DFT results

Calculations on CdHgSSe in P3m1, no. 156 with MACE-MPA-0 (machine-learned potential) yield a cell volume per atom of 29 Å3/atom.
Calculations on BaPbHf2O6 in P4/mmm, no. 123 (5 GPa) with revPBE yield a cell volume per atom of 14 Å3/atom.
With PBE0, we obtain for Sc4InAlN6 in C2/m, no. 12 (ε_[001] = +2%, uniaxial) a calculated lowest direct bandgap of 2.897 eV.
With PET-OMat-S (machine-learned potential), we obtain for FeCr2O4 (iron(II) chromite) in Fd-3m, no. 227 (ε_[110] = -2%, uniaxial) a strain energy per atom of 2.618 meV per atom and a uniaxial tensile stress (negative in compression) of -3.439 GPa.
Calculations on tetragonal CaTiO3 in I4/mcm with hybrid DFT (HSE06) yield a calculated band gap of 3.8 eV. When CaTiO3 (Pnma) is measured, the band gap is 3.6 eV (approximate).
With PET-MAD-S 1.6 (machine-learned potential), we obtain for hexagonal-diamond germanium in P63/mmc, no. 194 a cell volume per atom of 23 Å3/atom. Experiment gives Ge (Fd-3m) a volume of 22.63 Å³/atom (diffraction).
Calculations on CuAl7 in C2/m, no. 12 with EAM (force field) yield a cell volume per atom of 15 Å3/atom.
Calculations on Li2FeO2 in Immm, no. 71 with DFT (PBEsol) yield a magnetic moment per atom of 0.4 μB/atom.
With DFT (PBE), we obtain for Zn5C2Te in P-62m, no. 189 (-1% isotropic strain within the (0001) plane) a cell volume per atom of 17 Å3/atom.
Calculations on SnTiS2Se2 in P3m1, no. 156 (+1% isotropic strain within the (0001) plane) with rVV10 yield a calculated lowest direct bandgap of 0.342 eV.
Calculations on SnZnSe2 in R-3m, no. 166 with MACE-MPA-0 (machine-learned potential) yield an isotropic shear modulus μ (Hill approximation) of 17.22 GPa, an isotropic Young's modulus in the Voigt–Reuss–Hill (VRH) scheme of 46.97 GPa, a c11 of 71.52 GPa, a c12 of 49.33 GPa, a c13 of 46.55 GPa and a c33 of 91.40 GPa.
With DFT (PBEsol), we obtain for ScLuAl2Se6 in P21/c, no. 14 a cell volume per atom of 23 Å3/atom.